crystal	space group	system	experiment	theory	remark	cell volume per atom [Å^3/atom]
BaGe$_{2}$Te$_{3}$	P$\bar{3}$m1, no. 164	-	-	r2SCAN meta-GGA	-	32.1
SnSi$_{8}$C	R3m, no. 160	-	-	r2SCAN meta-GGA	-	19.4
TaPtSe3Te	Cm	+2% biaxial strain in the (100) plane	-	r2SCAN+D3(BJ)	-	24.0
Sn$_{2}$GeC	I$\bar{4}$2d, no. 122	-	-	SevenNet-0 (machine-learned potential)	-	22.0
cubic CdKF$_{3}$	-	-	CdKF3 (Pnma): volume 16.13 Å³/atom (diffraction)	PBEsol+D3	-	16.5
MgCu$_{2}$SiTe$_{3}$S	Pc, monoclinic	-	-	r2SCAN meta-GGA	-	25.2
C$_{16}$H$_{8}$F$_{2}$N$_{2}$O$_{2}$	P2$_{1}$/c, no. 14	-	volume 10.04 Å³/atom (100 K, diffraction)	rVV10	-	9.8
tungsten molybdenum selenide (WMo$_{2}$Se$_{6}$)	P$\bar{6}$m2, no. 187	+1.5% biaxial strain in the (0001) plane	-	PET-OMAD-S+D3(BJ) (machine-learned potential)	-	19.7
GaIn$_{3}$TeSe$_{3}$	R3m, no. 160	-2.4% uniaxial strain along [11-20]	-	PET-OMat-S+D3(BJ) (machine-learned potential)	-	29.1
Pt2CuAl	Cmmm	-	-	r2SCAN meta-GGA	-	13.8
potassium barium arsenide (KBaAs)	P$\bar{6}$2m, no. 189	-	-	HSE06 hybrid DFT	-	35.1
B3 BeS	-	-0.75% biaxial strain in the (111) plane	-	WC	-	14.1
SnNiRhCeSb	P4/nmm, no. 129	-	-	PET-OMat-S (machine-learned potential)	-	20.4
NiAgCu2Al6	P3m1	-	-	EAM (force field)	-	16.6
Sn2TiTe2Se4	C2/m	-	-	rev-vdW-DF2	doubtful: it relaxed to a cell whose proportions differ from the given one's by over 8%	26.7
InBSb2	R3m	-	-	DFT-LDA	-	25.1
CoIn$_{2}$ intermetallic	P6$_{2}$22, no. 180	at 7.5 GPa	CoIn2 (Fddd) at ambient pressure: volume 18.46 Å³/atom (diffraction)	GGA-PBEsol	-	16.6
ordered WSe$_{1.5}$Te$_{0.5}$	P3m1, no. 156	-	-	rev-vdW-DF2	-	21.7
PdIn3Bi3	I4mm	-	-	r2SCAN meta-GGA	-	26.5
Y$_{2}$PdMn$_{3}$Al$_{4}$ intermetallic	P$\bar{4}$m2, no. 115	-	-	GGA-PBEsol	-	17.7
Cu$_{3}$In$_{2}$Ag intermetallic	Amm2, no. 38	-	-	r2SCAN meta-GGA	-	15.9
CdPb$_{2}$O$_{2}$I$_{2}$	C2/m, no. 12	-	-	r2SCAN+rVV10	-	25.4
Mg2ZnP2	Ibam	-	-	r2SCAN meta-GGA	-	18.0
tantalum cobalt germanide (TaCo$_{4}$Ge$_{6}$)	I$\bar{4}$2m, no. 121	-	-	PET-OMat-S (machine-learned potential)	-	14.8